First-principles data

| formula | symmetry | case | observed | method | result |
|---|---|---|---|---|---|
| CuAu-ordered Ga2PAs | P-4m2 | - | - | PBEsol | lowest Γ-point phonon frequency excluding acoustic modes (imaginary reported as negative) 87.16 cm-1 |
| SiO2 | Fddd | uniaxially strained by +1% along [100] | unstrained SiO2 (P3221): volume 12.58 Å³/atom (298 K, diffraction) | PBEsol | atomic volume 13.9 Å3/atom |
| ordered TiSi0.5Ge0.5 | Pmmm | - | - | PBEsol | atomic volume 14.9 Å3/atom |
| Cu2CoF6 | P-3m1 | - | - | r2SCAN | highest spin magnetic moment among all atomic sites 2.880 μ_B |
| NaFeSnO4 | Pmc21 | - | - | PBE+U | total magnetic moment per atom 0.00 μB per atom |
| NaCsGeCl6 | F-43m | - | - | CHGNet 0.3.0 (machine-learned potential) | atomic volume 31.3 Å3/atom |
| NaPO3 | R-3c | - | - | RPBE | computed band-gap energy 3.77 eV |
| bcc In | - | - | In (I4/mmm): volume 26.14 Å³/atom (diffraction) | PET-OMAD-S (machine-learned potential) | atomic volume 25.8 Å3/atom |